[r2SCAN meta-GGA] rhombohedral Rh₄Bi₄Se₃S [R3], +0.8% axial strain in the [112̄0] direction: length of lattice vector c = 10.95 angstrom, volumetric mass density = 10.02 g/cm^3, mean nearest-neighbor separation = 2.580 angstrom, distance from selenium to the closest atom in its first coordination shell = 2.546 angstrom, maximum first-shell Se–neighbour separation r_max = 2.748 angstrom, average strain perpendicular to the loading direction = -0.215 %
[r2SCAN meta-GGA] rhombohedral Ca₂Co₃Au [R3̄m], ε_biax = -2% in the (101̄0) plane: length of lattice vector c = 13.65 angstrom, volumetric mass density = 7.527 g/cm^3, mean nearest-neighbor separation = 2.684 angstrom, distance from cobalt to the closest atom in its first coordination shell = 2.476 angstrom, maximum first-shell Co–neighbour separation r_max = 3.272 angstrom, out-of-plane strain ε⊥ for the (101̄0) orientation = 1.532 %
[r2SCAN+D3(BJ)] triclinic SiGeS₃Se [P1] (remark: doubtful): length of lattice vector c = 6.423 angstrom
[r2SCAN meta-GGA] tetragonal La₃Zn₂Ga [P4/mmm], ε_biax = +1.5% in the (100) plane: length of lattice vector c = 11.61 angstrom, volumetric mass density = 6.335 g/cm^3, mean nearest-neighbor separation = 3.255 angstrom, distance from lanthanum to the closest atom in its first coordination shell = 3.240 angstrom, maximum first-shell La–neighbour separation r_max = 3.310 angstrom, out-of-plane strain ε⊥ for the (100) orientation = -1.673 %
[HSE06 hybrid DFT] trigonal GaAl₂NP₂ [P3m1], ε_biax = +1% in the (0001) plane (remark: doubtful: the cell may not be fully relaxed): length of lattice vector c = 8.976 angstrom, out-of-plane strain ε⊥ for the (0001) orientation = -0.303 %
[r2SCAN meta-GGA] tetragonal Y₂BiO₂ [I4/mmm], ε_biax = -2.4% in the (100) plane: length of lattice vector c = 13.17 angstrom, volumetric mass density = 7.075 g/cm^3, mean nearest-neighbor separation = 2.460 angstrom, distance from yttrium to the closest atom in its first coordination shell = 2.198 angstrom, maximum first-shell Y–neighbour separation r_max = 2.239 angstrom, out-of-plane strain ε⊥ for the (100) orientation = 2.198 %; vs measured: unstrained Y2BiO2 (ThCr2Si2 type, I4/mmm): a = 3.874, c = 13.262 Å (polycrystal, post-oxidized with Y2O3, excess O incorporated, powder XRD Rietveld)
[r2SCAN+D3(BJ)] trigonal ZrP₂O₆F₂ [P3̄m1] (remark: doubtful): length of lattice vector c = 5.809 angstrom
[r2SCAN meta-GGA] tetragonal AgCuAl₂Te₄ [I4̄], ε_biax = +1% in the (100) plane: length of lattice vector c = 12.24 angstrom, volumetric mass density = 5.223 g/cm^3, mean nearest-neighbor separation = 2.638 angstrom, distance from tellurium to the closest atom in its first coordination shell = 2.607 angstrom, maximum first-shell Te–neighbour separation r_max = 2.778 angstrom, out-of-plane strain ε⊥ for the (100) orientation = -1.192 %
[HSE06 hybrid DFT] zircon-type bismuth orthovanadate, -0.8% axial strain in the [100] direction: length of lattice vector c = 6.424 angstrom, volumetric mass density = 6.311 g/cm^3, mean nearest-neighbor separation = 1.813 angstrom, distance from vanadium to the closest atom in its first coordination shell = 1.700 angstrom, maximum first-shell V–neighbour separation r_max = 1.701 angstrom, average strain perpendicular to the loading direction = 0.167 %; vs measured: unstrained BiVO4 (dreyerite, I41/amd): density 6.25 g/cm³ (X-ray); unstrained BiVO4 (dreyerite, zircon type, I41/amd): a = 7.303, c = 6.458 Å
[r2SCAN meta-GGA] stannite copper zinc tin sulfide, -1.5% axial strain in the [100] direction: length of lattice vector c = 10.91 angstrom, volumetric mass density = 4.619 g/cm^3, mean nearest-neighbor separation = 2.318 angstrom, distance from zinc to the closest atom in its first coordination shell = 2.345 angstrom, maximum first-shell Zn–neighbour separation r_max = 2.345 angstrom, average strain perpendicular to the loading direction = 0.589 %; vs measured: unstrained Cu2ZnSnS4 (kesterite, I-42m): a = 5.427, c = 10.848 Å (powder, X-ray diffraction), density 4.567 g/cm³ (powder, X-ray density, X-ray diffraction)
[HSE06 hybrid DFT] In2S3 [R-3c], +1% biaxial strain in the (10-10) plane: length of lattice vector c = 17.84 angstrom, volumetric mass density = 4.840 g/cm^3, mean nearest-neighbor separation = 2.562 angstrom, distance from indium to the closest atom in its first coordination shell = 2.558 angstrom, maximum first-shell In–neighbour separation r_max = 2.733 angstrom, out-of-plane strain ε⊥ for the (101̄0) orientation = -0.953 %; vs measured: unstrained In2S3 (R-3c): a = 6.561, c = 17.57 Å (diffraction); unstrained In2S3 (β, I41/amd): density 4.613 g/cm³ (single crystal)
[DFT (PBEsol)] rhombohedral SrSb₂SnO₆ [R3], +4.5% axial strain in the [0001] direction (remark: doubtful): length of lattice vector c = 16.96 angstrom